boron carbide [Cm]
functional: HSE06+D3
static permittivity: 8
measured: B4C (rhombohedral, R-3m): static permittivity = 10

double perovskite lanthanum magnesium titanate
functional: r2SCAN+rVV10
static permittivity: 31
measured: static permittivity = 27.6 (complex perovskite, at microwave frequency)

2H-SnS2 [P-3m1]
functional: r2SCANh
static permittivity: 12
measured: static permittivity = 17.8 (in the basal plane, infrared reflectivity)

samarium phosphate [P2_1/c]
functional: HSE06+D3
static permittivity: 11
measured: static permittivity = 11.1 (ceramic, microwave frequency)

scheelite-type PbWO4 [I41/a]
functional: HSE06
static permittivity: 33
measured: static permittivity = 21.4 (ceramic, microwave frequency)

rock-salt rubidium bromide
functional: RPBE
static permittivity: 7
measured: static permittivity = 4.83 (300 K)

barium gadolinium niobate double perovskite [I4/m]
functional: revPBE
static permittivity: 76
measured: static permittivity = 40 (Hakki-Coleman resonator)

2H-gallium(II) sulfide
functional: r2SCAN+rVV10
static permittivity: 8
measured: static permittivity = 8.63 (average over crystal directions)

strontium nitrate [Pa-3]
functional: HSE06+D3
static permittivity: 6
measured: static permittivity = 5.33 (cubic, at 167 kHz)

Ba3MgSb2O9 [P6_3/mmc]
functional: r²SCAN
static permittivity: 17
measured: static permittivity = 21.5 (ceramic, at 5.1 GHz)

triclinic zinc molybdate
functional: PBE
static permittivity: 9
measured: static permittivity = 8.67 (ceramic, microwave frequency)

thenardite (sodium sulfate) [Fddd]
functional: r²SCAN
static permittivity: 5
measured: static permittivity = 7.9 (298 K)

trigonal selenium
functional: r2SCAN+D3
static permittivity: 11
measured: static permittivity = 8.5 (hexagonal (grey, metallic), at 3.3 cm wavelength)

CuSO4 [Pnma]
functional: r2SCAN, with HSE06's ε∞
static permittivity: 7
measured: static permittivity = 10.3 (298 K)

phenakite (beryllium silicate)
functional: PBE0
static permittivity: 6
measured: static permittivity = 6.21 (phenacite, single crystal, at 1 MHz, average over directions, two-terminal with edge corrections)

BaFeF4 [Cmc2_1]
functional: r2SCAN+D3, with HSE06's ε∞
static permittivity: 10

β-cadmium diphosphide [P4_32_12]
functional: r2SCANh
static permittivity: 10

lithium zinc phosphate [Cc]
functional: BLYP
static permittivity: 6

CdCl2-type nickel iodide
functional: HSE06+D3
static permittivity: 7
measured: static permittivity = 6.2 (along c, infrared reflectivity)

Mg4Nb2O9 [P-3c1]
functional: PBE
static permittivity: 15
measured: static permittivity = 11 (corundum structure, microwave range)

BaNd2ZnO5 [I4/mcm]
functional: HSE06+D3
static permittivity: 22
measured: static permittivity = 22.6 (ceramic, microwave frequency)

cubic scandium fluoride
functional: r2SCAN+rVV10
static permittivity: 7

rock-salt barium oxide
functional: r²SCAN
static permittivity: 59
measured: static permittivity = 34 (298 K)

rock-salt silver chloride [Fm-3m]
functional: LDA
static permittivity: 12
measured: static permittivity = 12.3 (cerargyrite)

olivine lithium magnesium phosphate
functional: HSE06
static permittivity: 8
measured: static permittivity = 6.4 (ceramic, microwave, sintered at 950 C for 2 h)

BiSbTeSe2 [R3m]
functional: r²SCAN
static permittivity: 77
measured: BiSbTeSe2 (alloy, R-3m): static permittivity = 200 (in the basal plane, Drude-Lorentz fit of far-infrared reflectivity)

TbPO4 [I41/amd]
functional: BLYP
static permittivity: 10
measured: static permittivity = 8.5 (ceramic, microwave frequency)

PbF2 [Fm-3m]
functional: PBE
static permittivity: 36
measured: static permittivity = 29.3 (cubic, temperature doubtful, printed as about 20 K)

magnesium silicide [Fm-3m]
functional: r2SCAN0
static permittivity: 18
measured: static permittivity = 18.8

tetragonal spinel lithium zinc niobate
functional: RPBE
static permittivity: 20
measured: static permittivity = 14.6 (powder, microwave resonance at 8.7 GHz)

alpha-tin monosulfide
functional: r²SCAN
static permittivity: 23
measured: static permittivity = 32 (orthorhombic, distorted NaCl)

chalcopyrite cadmium silicon arsenide
functional: PBEsol
static permittivity: 16